TiFe2NiO6 (R3) by r2SCAN+U -> net magnetic moment 0.20 μB per atom
L12 AlPt3 by PBE -> bulk modulus 225 GPa
Mn2RbCl5 (P6/mmm) by r2SCAN+U -> net magnetic moment 0.00 μB per atom
demicheleite-(Cl) (BiSCl) by HSEsol -> calculated least direct gap 2.68 eV, density 5.92 g/cm³, energy above competing phases -33 meV/atom [experimental value: band gap 1.9 eV (powder), density 6.04 g/cm³ (298 K, X-ray)]